Simulation summary

## Co2ScSn (I4/mmm, No. 139)
r2SCAN results
volume: 15 Å³/atom
experimental value: Co2ScSn (Fm-3m): volume 14.81 Å³/atom (diffraction)